First-principles data

Task: estimate the DFT (PBEsol) result for pyrite-type RuTe2 (P = 2 GPa) (remark: without LO-TO splitting).
Answer: maximum zone-center phonon frequency (no LO-TO splitting) 244 cm⁻¹
As measured, RuTe2 (Pa-3) at ambient pressure has a highest zone-centre phonon of 247 cm⁻¹ (single crystal, 80 K, far-infrared reflectance peak).